DFT results

Ta2BaSe2S4 (Cm, no. 8), at 1 GPa / MACE-MPA-0 (machine-learned potential) / cell volume per atom: 27.6 Å3/atom
CaPt2GeSi (P4/nmm) / HISS / cell volume per atom: 17.9 Å3/atom
SnAgY (P63mc, no. 186), (0001) in-plane biaxial strain of +3.6% / r2SCAN / calculated bandgap energy: 0.00 eV
MnFe3Co3 (Fmm2) / MS-B86bl / density of states within about 0.2 eV of the Fermi energy: 0.661 states/eV per atom / spin polarisation of the electronic states near the Fermi level: -22.37 % / highest spin moment of any atom: 2.910 μ_B
InGa3Al2N6 (C222) / PBEsol / cell volume per atom: 11.7 Å3/atom
AlSrBa2O (P4/mmm, no. 123) / MACE-MPA-0 (machine-learned potential) / Voigt–Reuss–Hill shear modulus: 23.88 GPa / Young's modulus E in the Hill approximation: 58.42 GPa / c11: 63.12 GPa / c12: 15.80 GPa / c13: 23.18 GPa / c33: 67.20 GPa
C10H12N2O8S2 (P-1, no. 2), at 1 GPa / PET-OMAD-S+D3(BJ) (machine-learned potential) (remark: without LO-TO splitting) / maximum zone-center phonon frequency (no LO-TO splitting): 3168 cm-1
LaPt4Al2 (I4/mmm) / r2SCAN / cell volume per atom: 17.5 Å3/atom
SnCo (C2/m, no. 12) / r2SCAN / Debye temperature from elastic wave velocities: 366.6 K
NiCo3Se4S4 (C2/m, no. 12) / PET-OMat-S (machine-learned potential) (remark: doubtful: it includes the strain energy of another functional's geometry) / formation energy: -0.29 eV per atom
SnNi5 (C2/m, no. 12), ↑↓↑↓ spin stacking of (010) planes / PBEsol / density of states within about 0.4 eV of the Fermi energy: 1.478 states/eV per atom / highest spin moment of any atom: 0.000 μ_B / ΔE relative to the ferromagnetic (FM) start: 0.77 meV per Ni atom
C4H4FN3O (P21/c, no. 14), at 6 GPa / HSE06+D3 / distance from carbon to the furthest atom in its first coordination sphere: 1.409 Å / dilatation ΔV/V: -18.55 %
NiTa3W2 (P4/mmm, no. 123) / EAM (force field) / cell volume per atom: 16.1 Å3/atom
Ni3Pt2Fe3 (P-4m2, no. 115) / revTPSS / total magnetic moment per atom: 1.46 μB/atom
Ga2Co3Nd (P6/mmm, no. 191) / PBE / formation energy: -0.33 eV per atom
VMo3S2Se6 (Pm, no. 6), (001) in-plane biaxial strain of +2.4% / rev-vdW-DF2 / density of states within about 0.4 eV of the Fermi energy: 0.336 states/eV per atom / energy relative to the unstrained structure: 13.97 meV atom⁻¹ / avg. in-plane stress (+ = tension): 4.673 GPa
BiOF (P3m1) / HSE06+D3 (remark: doubtful: it relaxed to a cell whose proportions differ from the given one's by over 8%) / calculated lowest direct bandgap: 4.002 eV / optical transition energy (median): 7.945 eV; vs experiment: BiOF (P4/nmm): band gap = 3.64 eV (optical gap)
W3Se3S2Te (Cm, no. 8) / vdW-DF-cx / effective mass of electrons: 0.60 mₑ
Pd2HfBaSb2 (P-3m1, no. 164) / LAK (remark: doubtful: it includes the strain energy of another functional's geometry) / formation energy: -0.81 eV per atom
Au2Li2SeS (C2/m, no. 12), (010) in-plane biaxial strain of +1% / PBE0 / calculated bandgap energy: 2.65 eV
Ta3NaRb2Se9 (P-3m1, no. 164) / MS2 / density of states within about 0.4 eV of the Fermi energy: 0.362 states/eV per atom
TaCu2 (Immm) / PET-OMat-S (machine-learned potential) (remark: doubtful: it relaxed to a cell whose proportions differ from the given one's by over 8%) / formation energy: 0.13 eV per atom
Sb2B3N5 (I-4m2) / MACE-MPA-0 (machine-learned potential) (remark: without LO-TO splitting) / maximum zone-center phonon frequency (no LO-TO splitting): 981 cm-1
Zn7STe6 (R-3m, no. 166) / PBEsol / calculated bandgap energy: 0.00 eV
Zn2NiCo11Ru2 (I4/mmm, no. 139) / PBEsol / density of states within about 0.4 eV of the Fermi energy: 1.552 states/eV per atom / spin polarisation of the electronic states near the Fermi level: -26.34 % / highest spin moment of any atom: 1.467 μ_B
C4S6 (P21/c, no. 14) / HSE06+D3(BJ) (remark: doubtful) / effective mass of electrons: 1.48 mₑ
InCoRhTi (I-4m2, no. 119) / HSE06 / total magnetic moment per atom: 0.00 μB/atom
AlCdPt6 (P4/mmm, no. 123), cell parameters taken from Pt6InAl / PBEsol / calculated bandgap energy: 0.00 eV
Pd4MgSr2Sb3 (P-4m2, no. 115) / PBEsol / cell volume per atom: 22.3 Å3/atom
Sr2NaKCl6 (R3, no. 146) / PET-OMAD-S (machine-learned potential) / cell volume per atom: 30.4 Å3/atom
In4Ti7 (R-3m, no. 166), +0.5% axial strain in the [0001] direction / PBEsol / calculated bandgap energy: 0.00 eV
MoY3O6 (R-3, no. 148), (10-10) in-plane biaxial strain of +3% / PBEsol (remark: doubtful: a missing or small moment may come from starting with too little spin, or none) / cell volume per atom: 13.3 Å3/atom